Calculations on trigonal MgZn2Te3 (P3m1) with r2SCAN yield a volume of 30.2 Å³/atom.
Calculations on tetragonal niobium monoarsenide (I4_1md) (biaxially strained by -2.4% in the (100) plane) with HISS+SOC yield a volume of 16.6 Å³/atom. Measurements on unstrained NbAs (I41md) find a volume of 17.39 Å³/atom (diffraction).
Calculations on rhombohedral LaAu2Al (R-3m) with mBEEF yield a volume of 22.3 Å³/atom.
With vdW-DF, we obtain for monoclinic NaAuS2 (C2/m) a volume of 24.7 Å³/atom.
With optPBE-vdW, we obtain for rhombohedral Cd5Sn3Se8 (R-3m) (biaxially strained by +3% in the (0001) plane) a volume of 26.4 Å³/atom.
With r2SCAN+D3(BJ), we obtain for trigonal scandium sesquiselenide (P-3m1) a volume of 24.4 Å³/atom.
With HSE06, we obtain for monoclinic Mg3ZnSeTe3 (Cm) (biaxially strained by -1.5% in the (100) plane) a volume of 30.1 Å³/atom.
Calculations on LaPdGaSn (R3m) with PBEsol yield a volume of 22.7 Å³/atom.